Compound	Space group	Case	Theory	Remark	Formation enthalpy [eV per atom]	measured
InGaAsBi	R3m, rhombohedral	-	PET-OMAD-S (machine-learned potential)	-	0.0	-
Ga2TeSe	R3m, rhombohedral	-	vdW-DF2	doubtful: it includes the strain energy of another functional's geometry	-0.4	-
ZrSnO4	I4_1/a, tetragonal	-	PBEsol	-	-2.6	-
C3Si	R3m, rhombohedral	-	PBE	-	0.4	-
niobium pentoxide	Cm, monoclinic	-	MACE-MPA-0 (machine-learned potential)	-	-2.7	Nb2O5 (phase not stated): formation enthalpy -1901 kJ/mol (298 K)
Sc4In3AlN8	Cm, monoclinic	-	PET-MAD-S 1.6+D3(BJ) (machine-learned potential)	-	-1.3	-
TiNbSi4	F222, orthorhombic	-	PET-MAD-S 1.6 (machine-learned potential)	-	-0.5	-
pseudobrookite-type magnesium dititanate	-	-	PBEsol	doubtful: it includes the strain energy of another functional's geometry	-3.1	formation enthalpy -2509.3 kJ/mol (298 K, solution calorimetry)
BiSbSe2Te	R3m, rhombohedral	freestanding sheet, 1 monolayer	PET-OMat-S+D3(BJ) (machine-learned potential)	-	-0.2	-
PdPtCd4MgZn	Fmm2, orthorhombic	-	PBE	-	-0.2	-
NbNi3	Pmmn	-	PBE	-	-0.3	formation enthalpy -130 kJ/mol (give or take 0.049, by calorimetry)
Sr2Li2AlSn	P63mc	-	PBE+D3	doubtful: it includes the strain energy of another functional's geometry	-0.4	-